First-principles data

Compound  Space group  Case  expt.  Theory  Remark  Highest zone-center phonon frequency [cm-1]
VP2 (vanadium diphosphide)  C2/m  ε_[001] = +1.6%, uniaxial  -  GGA-PBEsol  without LO-TO splitting  454
CoIrMgZr  F-43m  (110) plane strained biaxially by -1.5%  -  GGA-PBEsol  without LO-TO splitting  330
In3Mg2  R-3m  -  -  r²SCAN  without LO-TO splitting  235
thortveitite-type scandium digermanate  -  biaxially strained by +3% in the (100) plane, cell otherwise fixed  -  GGA-PBEsol  without LO-TO splitting  939
AsClSr2  R-3m  -  -  PBEsol+D3  without LO-TO splitting  164
PtGe2 (platinum digermanide)  Fm-3m  -  -  r²SCAN  without LO-TO splitting  169
AlInMgO4  Imma  -  -  PET-MAD-S 1.6 (machine-learned potential)  without LO-TO splitting  669
Cu2Se (cuprous selenide)  Pn-3m  -  -  r²SCAN  without LO-TO splitting  334
open-framework elemental silicon (Si24)  -  ε_[010] = +1.6%, uniaxial  unstrained Si (Fd-3m): highest zone-centre phonon 520 cm⁻¹ (Raman scattering)  GFN1-xTB (tight binding)  without LO-TO splitting  465
CSi3  C2/m  -  -  GGA-PBEsol  without LO-TO splitting  825
ordered BaSn0.5Ge0.5  Amm2  -  -  HSEsol  without LO-TO splitting  172
RuCuAl6  Cmmm  -  -  PET-OMAD-S (machine-learned potential)  without LO-TO splitting  374
ordered Ga0.75Al0.25P0.75Sb0.25  Amm2  -  -  GFN1-xTB (tight binding)  without LO-TO splitting  407
Cu3PbSn2  R32  -  -  r²SCAN  without LO-TO splitting  210
ordered Si0.5Ge0.5  Amm2  strained +4.5% in shear between [100] and [001]  Si0.5Ge0.5 (diamond-type random alloy, Fd-3m): highest zone-centre phonon 490 cm⁻¹ (film, 300 K, Raman scattering)  Tersoff (force field)  without LO-TO splitting  505
RhSrZn  P4/nmm  -  -  GGA-PBEsol  without LO-TO splitting  192
C2CuNa  P4/mmm  biaxially strained by +2% in the (110) plane, cell otherwise fixed  -  r²SCAN  without LO-TO splitting  1943
Pb4Cd2S3Se3  C2/m  +0.75% uniaxial strain along [010]  -  GGA-PBEsol  without LO-TO splitting  209
AsGa2In2N3  Pmm2  biaxially strained by +3.6% in the (010) plane, cell otherwise fixed  -  PET-OMAD-S (machine-learned potential)  without LO-TO splitting  508
Ti2N (dititanium nitride)  P-3m1  same cell size and shape as Hf2N  -  GGA-PBEsol  without LO-TO splitting  480
CoN2Ti4Zn  Amm2  (010) plane strained biaxially by +1.2%  -  GGA-PBEsol  without LO-TO splitting  633
KRhS2  P-3m1  -  -  PET-MAD-S 1.6 (machine-learned potential)  without LO-TO splitting  319
hexagonal Mn3Ge  P63/mmc  +1.2% biaxial strain in the (11-20) plane  -  PET-OMat-S (machine-learned potential)  without LO-TO splitting  289
KO2Tl  P63/mmc  same cell size and shape as KInO2  -  GGA-PBEsol  without LO-TO splitting  475